First-principles data

According to PBEsol, ordered Ga$_{0.5}$Al$_{0.5}$P$_{0.25}$As$_{0.75}$ (No. 115) has a theoretical minimum direct energy gap of 1.113 eV.
At the PBE+D3(BJ) level, TiPS3 (R-3) (+2% biaxial strain in the (0001) plane) shows an ε$_{zz}$ (z normal to the (0001) plane) of -1.765 %.
As measured, WO3 (P21/c) has a band gap of 2.8 eV (n-type). At the LAK level, tungstic oxide (No. 221) (+1.6% strain applied along the [001] axis) shows a theoretical electronic band gap of 1.07 eV.
According to PBE+D3(BJ), SnSiS4 (P2/m) has a mean distance d$_{avg}$ of the 6 nearest atoms from the Si site of 2.356 angstrom.
At the PBE level, TiSiC$_2$ (No. 156) shows a bulk modulus K of 182 GPa.
According to PBEsol, YGa$_2$InN$_4$ (No. 119) (remark: without LO-TO splitting) has a highest-frequency Γ mode without LO–TO splitting of 642 cm^-1.
At the HSE06@PBE level, a two-dimensional crystal of MoTe$_4$Br shows a theoretical minimum direct energy gap of 1.566 eV.
At the HSE06@PBE level, ordered Sn$_{0.75}$Si$_{0.25}$Se$_2$ (No. 164) (under biaxial strain of -2.25% in the (0001) plane, other dimensions fixed) shows a theoretical minimum direct energy gap of 1.239 eV.
At the LDA level, vacancy-ordered double perovskite Rb$_2$SeBr$_6$ shows a V/N of 29.9 A^3/atom.
According to r2SCAN+D3(BJ), a two-dimensional crystal of BiSbSeTe$_2$ (in-plane ε$_{xx}$ = ε$_{yy}$ = -1.5%) (remark: doubtful) has an IP of 5.22 eV.
At the PBE+D4 level, a two-dimensional crystal of aluminium telluride shows a theoretical electronic band gap of 0.00 eV.
According to HSE06@PBE, ordered K$_{0.5}$Na$_{0.5}$H$_2$N (No. 6) (at a pressure of 1.5 GPa) has a theoretical electronic band gap of 3.34 eV.
Experiment gives unstrained BaS (NaCl type, Fm-3m) a smallest direct gap of 3.94 eV (single crystal, 2 K, direct gap at X point). According to PBE, rock-salt barium sulphide (biaxially strained by +0.5% in the (001) plane) has a theoretical minimum direct energy gap of 2.288 eV.
At the PET-MAD-S 1.6 (machine-learned potential) level, SnGe$_4$Si$_7$ (No. 8) shows a minimum optical phonon frequency ω$_{min}$ at the Γ point (imaginary modes negative) of 51.90 cm^-1.
At the PBE level, ordered Hf$_{0.5}$Ti$_{0.5}$GeO$_4$ (No. 6) (+1.6% strain applied along the [010] axis) (remark: doubtful) shows a m$_e$* of 5.17 m0.
At the PBEsol level, ordered Cd$_3$As$_{1.5}$Sb$_{0.5}$ (No. 166) shows a theoretical electronic band gap of 0.00 eV.
According to PBE, ordered Si$_{0.5}$Ge$_{0.5}$ (No. 11) has a minimum optical phonon frequency ω$_{min}$ at the Γ point (imaginary modes negative) of 79.96 cm^-1.
According to rSCAN, rock-salt ZrN (Fm-3m) has a density of states within about 0.2 eV of the Fermi energy of 0.330 states/eV per atom and an average band velocity magnitude at E$_F$ of 10.32 10⁵ m/s.
At the PBE level, NbReB (No. 69) (ε = +3% along [001], all other strain components zero) shows a density of states within about 0.2 eV of the Fermi energy of 0.690 states/eV per atom, a strain energy of 16.39 meV per atom and a uniaxial normal stress (compression negative) of 13.60 GPa.
At the PBE level, manganese copper nitride (No. 115) shows a V/N of 11.4 A^3/atom.
According to PET-OMAD-S (machine-learned potential), Al$_3$PAs$_2$ (No. 156) has an elastic tensor component C$_{44}$ of 32.31 GPa, a Poisson's ratio (Hill) of 0.280, an empirical Vickers hardness estimate of 5.610 GPa, a longitudinal sound speed in the polycrystalline material of 6.084 km/s, an aggregate shear-wave velocity V$_S$ of 3.362 km/s and a Debye temperature derived from elastic moduli of 397.8 K.
At the PBE level, Mg2Cd3S4Se (R3m) (on the lattice of Mg2Zn3S4Se) shows a mean NN distance of 2.394 angstrom and a mean distance d$_{avg}$ of the 4 nearest atoms from the Cd site of 2.453 angstrom.
At the r2SCAN level, LaPtSn (No. 216) (in the unit cell of ThPtSn) shows a mean NN distance of 2.943 angstrom and a mean distance d$_{avg}$ of the 4 nearest atoms from the La site of 2.943 angstrom.
When unstrained BaZr0.5Sn0.5O3 (alloy, Pm-3m) is measured, the band gap is 4.2 eV (UV-vis diffuse reflectance at room temperature). According to WC, Ba$_2$ZrSnO$_6$ (No. 123) (biaxially strained by +3.6% in the (110) plane) has a theoretical electronic band gap of 2.75 eV.